According to AFQMC on cohesion (against r2SCAN), Rb2CdF4 (I4/mmm) has a ΔE_coh (AFQMC − DFT) of -0.02 eV/atom.

At the r2SCAN level, cubic Bi₆Ca₄Rh₇ (Im3̄m) shows a mean atomic volume of 21.1 Å³ per atom.

At the r2SCAN level, tetragonal As₂BaPt₂ (I4/mmm) shows a mass per unit volume of 10.71 g/cc, a formation energy ΔE_cp relative to the most competing phases of 54 meV atom⁻¹, an E_coh per atom of 4.69 eV/atom and a N(E_F) of 0.40 per eV per atom.

According to r2SCAN, triclinic B₄K₂O₇ (P1̄) has a net spin moment of 0.00 μB/atom.

According to r2SCAN, tetragonal Co₃OsPr₂Si₄ (P4̄m2) (remark: 4f moments left out; the magnetic order is undecided) has a maximum local magnetic moment of 0.85 μB, a saturation magnetic polarisation J_s of 0.00 T, an absolute DOS spin polarization at E_F of 0.00 % and an energy of the lowest non-ferromagnetic order relative to the ferromagnetic state of -4 meV per magnetic atom.

At the the RPA on formation and cohesion (on r2SCAN's orbitals) level, NiAs-type BiNi (P6₃/mmc) shows a cohesive energy in the random-phase approximation of 3.44 eV/atom and an E_f (RPA) of -0.052 eV/atom. When it is measured, the formation enthalpy is -1.85 kcal/mol (298 K).

At the r2SCAN level, tetragonal Co₅Ga₂Mn (P4/mmm) shows a formation energy per atom of -0.19 eV/atom.

At the r2SCAN level, tetragonal Ga₅HfMn₂ (I4/mmm) (spin-restricted) shows a mean atomic volume of 14.5 Å³ per atom.

According to r2SCAN, rhombohedral C₂HfTa (R3̄m) has a shear modulus μ of 220 GPa and an elastic modulus (E) of 528 GPa. Measurements on C2HfTa (alloy, Fm-3m) find a Young's modulus of 559.3 GPa.

At the r2SCAN+rVV10 level, hexagonal AsBeRb (P6₃/mmc) shows a shear modulus μ of 33 GPa and an elastic modulus (E) of 78 GPa.

According to r2SCAN, the (211) surface of Pt7Cu (Fm-3m) has a surface formation energy of 1.98 J/m².

According to r2SCAN+rVV10, hexahydroborite (Ca[B(OH)₄]₂·2H₂O) has a mean atomic volume of 7.8 Å³ per atom. When it is measured, the volume is 8.27 Å³/atom (diffraction).

According to r2SCAN, orthorhombic H₆SiC₃ONF₅ (Pnma) has a net spin moment of 0.00 μB/atom.

At the r2SCAN+rVV10 level, orthorhombic CaO₃Zn₂ (Immm) shows a mass per unit volume of 5.33 g/cc, a formation energy ΔE_cp relative to the most competing phases of 98 meV atom⁻¹ and an E_coh per atom of 4.46 eV/atom.

According to r2SCAN, orthorhombic CrCuRhSe₄ (Imma) has a net spin moment of 0.34 μB/atom. In experiments on CrCuRhSe4 (spinel, Fd-3m), the saturation moment per atom is 0.314 μB (4.5 K).

At the HSE06 level, Li2Fe(CO3)2 (P21/c) shows a calculated energy gap of 4.25 eV.

According to HSE06, orthorhombic S₃SbSc (Pnma) has a calculated minimum direct band gap of 2.19 eV.

At the r2SCAN level, triclinic BaLaO₆RuZn (P1) shows a mean atomic volume of 12.8 Å³ per atom.

According to r2SCAN, the orthorhombic Ni₂PdSc₆ (010) surface (Immm) (spin-restricted) has a surface formation energy of 1.45 J/m².

According to r2SCAN+U+rVV10, triclinic (NH₄)₂Ni(H₂P₂O₇)₂·2H₂O (P1̄) (remark: the magnetic order is undecided) has a net spin moment of 0.05 μB/atom.

At the rev-vdW-DF2 level, rhombohedral AlGeSe₃ (R3̄) shows a mass per unit volume of 4.78 g/cc and a formation energy ΔE_cp relative to the most competing phases of 5 meV atom⁻¹.

According to r2SCAN, the (112) surface of Ni2B (I4/mcm) (no spin) has a surface formation energy of 2.51 J/m².

At the r2SCAN level, hexagonal Fe₃GeSi₂ (P6/mmm) shows a mean atomic volume of 13.5 Å³ per atom.

At the derived from the RPA on the volume (on r2SCAN's orbitals) level, orthorhombic CoFeZr (Imma) shows a ρ_RPA of 7.91 g/cc.

At the DD-RSH-CAM level, KErSe2 (R-3m) (remark: 4f levels left out) shows a calculated bandgap difference (lowest direct − fundamental, DD-RSH-CAM) of 0.98 eV.

According to r2SCAN, tetragonal Pt₈Ti (I4/mmm) has a bulk modulus K of 266 GPa.

According to r2SCAN, the tetragonal Cu₂Y₃ (211) surface (P4/mbm) has a surface formation energy of 1.11 J/m².

According to r2SCAN, trigonal N₂OTi₆ (P3̄1m) has a mass per unit volume of 4.99 g/cc, a formation energy ΔE_cp relative to the most competing phases of 15 meV atom⁻¹, an E_coh per atom of 6.12 eV/atom and a N(E_F) of 0.67 per eV per atom.

According to r2SCAN, CsCl-type PtSc has a net spin moment of 0.00 μB/atom.

According to the RPA on formation and cohesion (on r2SCAN's orbitals), Hf6C5O (C2/m) has a cohesive energy in the random-phase approximation of 7.74 eV/atom and an E_f (RPA) of -1.40 eV/atom.

At the r2SCAN+DMFT at 600 K with a fixed double counting, paramagnetic level, CaNiBN (P4/nmm) (double counting: fixed, bands: r2scan, kelvin: 600) shows a gap in the paramagnetic DMFT spectral function of 0.0 eV, a m*/m_DFT from DMFT of 1.06, a coefficient of the T-linear electronic heat capacity per formula unit in DMFT of 1.1 mJ/(mol K²), a largest screened local moment along one axis from paramagnetic DMFT of 0.00 μB and a largest equal-time local moment along one axis in DMFT of 0.981 μB.

At the r2SCAN+rVV10 level, KLi2Sb (Pmmn) shows a net spin moment of 0.00 μB/atom.